PBE predicts that Cd1 Ni4 O8 Zn1 (I-4m2) has an E_f of -0.9 eV/atom.
HSE06@PBE gives SnSi2O6 (C2) a computed VBM–CBM gap of 5.2 eV.
PET-OMat-S+D3(BJ) (machine-learned potential) gives a neutral Mo-site vacancy in 2H-molybdenum diselenide (Mo-rich case, periodic cell with 24 atoms) a defect formation enthalpy ΔH_f of 4.9 eV.
PBEsol predicts that Cd2 Te3 Zn1 (Pm) has a V/N of 32 Å³ per atom.
PBE predicts that a (100) slab of Ge1 Ni1 Pt1 Si1 (P2₁) (9.7 Å slab) has a work function φ of 4.7 eV.
PBEsol gives a neutral Ga-site vacancy in Cu2 Ga1 O4 Sc1 (P-3m1) (supercell size: 32 atoms, reference: pure elements) a defect formation enthalpy ΔH_f of 6.7 eV.
r²SCAN gives B1 Cs1 O8 P2 Zn1 (P-1) a computed VBM–CBM gap of 6.0 eV.
MACE-MPA-0+D3(BJ) (machine-learned potential) predicts that a neutral Al antisite on the In site in Al1 Cd1 In1 Te4 (I-4) (supercell size: 35 atoms, reference: pure elements) has a defect formation enthalpy ΔH_f of -0.2 eV.
PBE gives Hf1 O8 Zr3 (P1) an E_f of -3.5 eV/atom.
rev-vdW-DF2 predicts that vanadium(III) oxide chloride (Pmmn) has an a-axis length of 3.324 Å, a cell parameter along the b axis of 3.761 Å, a c of 7.768 Å, a crystal density of 3.502 g/cc, an average nearest-neighbor distance ⟨d_NN⟩ of 2.083 Å and a mean spacing of neighbouring layers of 7.768 Å. In experiments on it, a = 3.295 Å (powder X-ray Rietveld refinement, on the paper's own axes) and the density is 3.45 g/cm³ (X-ray density).
HSE06@PBE gives a (100) slab of rutile germania (4.4 Å slab) an electron affinity (EA) of 5.7 eV.
PET-OMat-S+D3(BJ) (machine-learned potential) gives a (11-20) slab of H3 I1 Sr2 (P-3m1) (8.5 Å slab) a surface formation energy of 0.6 J/m2.
MACE-MPA-0 (machine-learned potential) gives Hf3ZrSe2S2Te4 (Cm) (remark: doubtful: it includes the strain energy of another functional's geometry) a ΔE_mix vs. Cm Hf₃ZrSe₄Te₄ and Cm Hf₃ZrS₄Te₄ of -2.055 meV atom⁻¹.
rev-vdW-DF2 predicts that ferric bromide (R-3) has an a-axis length of 6.394 Å, a c of 18.29 Å, a crystal density of 4.547 g/cc, an average nearest-neighbor distance ⟨d_NN⟩ of 2.543 Å and a mean spacing of neighbouring layers of 6.097 Å. In experiments on FeBr3 (R-3), a = 6.4 Å and the density is 4.5 g/cm³ (hexagonal).
PBEsol gives Al1 Ga3 O8 Rb4 (P-4m2) (remark: doubtful: the cell and its end members may not have kept one structure) a ΔE_mix vs. Fd-3m RbAlO₂ and Fd-3m RbGaO₂ of -0.640 meV atom⁻¹.
r²SCAN predicts that a (010) slab of ferroelectric sodium nitrite (11.0 Å slab) has an ionization potential of 6.6 eV.